Simulation summary

vdW-DF3-opt1 gives Nb1 O5 V1 (#31) (+1.6% biaxial strain in the (001) plane) a volume of 13 Å3/atom.
HSE06 predicts that Cu1 In1 (#194) has a volume of 19 Å3/atom.
r2SCAN+D3(BJ) gives Hf1 Se2 Te2 Zr1 (#12) a volume of 29 Å3/atom.
OFR2 gives Co1 Fe1 Rh1 Si1 (#216) a volume of 12 Å3/atom.
PBEsol predicts that As2 Ba1 Cr1 Ni1 (#119) (+2.4% biaxial strain in the (100) plane) has a volume of 20 Å3/atom.
AM05 gives Au3Ag3Sn2 (P-6m2) a volume of 18 Å3/atom.
MACE-MPA-0 (machine-learned potential) gives Al4 Cu1 Ir1 Ni2 (#25) a volume of 13 Å3/atom.
PET-OMat-S (machine-learned potential) gives Ag1 Sn2 Sr1 Zn1 (#119) a volume of 26 Å3/atom.
PET-OMAD-S+D3(BJ) (machine-learned potential) gives Cs2SeI4 (I4/mmm) (-3% biaxial strain in the (001) plane) a volume of 43 Å3/atom.
LAK gives L12 Fe3Ga (Pm-3m) (+2% biaxial strain in the (001) plane) a volume of 13 Å3/atom. As measured, unstrained Fe3Ga (Pm-3m) has a volume of 12.67 Å³/atom (diffraction).
PBEsol gives B4 P3 Sb1 (#38) (+0.75% uniaxial strain along [001]) a volume of 13 Å3/atom.
HSE06 predicts that Ir1 Mg1 Pt1 Ti1 (#216) has a volume of 15 Å3/atom.
PET-MAD-S 1.6 (machine-learned potential) gives Ca1 Se2 (#140) a volume of 25 Å3/atom.
SCAN+rVV10 gives tetragonal LiInO2 a volume of 11 Å3/atom.
PBEsol predicts that tetragonal LaVO4 (#141) has a volume of 15 Å3/atom. Measurements on LaVO4 (P21/c) find a volume of 13.90 Å³/atom (293 K, diffraction).
BEEF-vdW gives Ge2 Zr1 (#11) a volume of 19 Å3/atom. Measurements on Ge2 Zr1 (Cmcm) find a volume of 17.78 Å³/atom (diffraction).
SG4 gives SrAs2O6 (P-31m) a volume of 13 Å3/atom.
HSE06 gives Au1 Hf1 Sn1 (#216) a volume of 22 Å3/atom.
r2SCAN predicts that θ-TaN (#187) has a volume of 11 Å3/atom. As measured, it has a volume of 10.78 Å³/atom (diffraction).
vdW-DF-C09 predicts that Au1 La1 O2 (#166) has a volume of 19 Å3/atom.
MACE-MPA-0+D3(BJ) (machine-learned potential) gives kesterite Cu2ZnGeS4 (#82) (+3% biaxial strain in the (110) plane) a volume of 19 Å3/atom.
AM05 predicts that Cl6 Na2 Pb1 Sn1 (#146) (-2% uniaxial strain along [0001]) has a volume of 29 Å3/atom.
vdW-DF3-opt2 predicts that Cd3Hg2Se5 (R3m) has a volume of 29 Å3/atom.
r2SCAN predicts that In2Ga2AsSb3 (Pmm2) (-2% biaxial strain in the (100) plane) has a volume of 30 Å3/atom.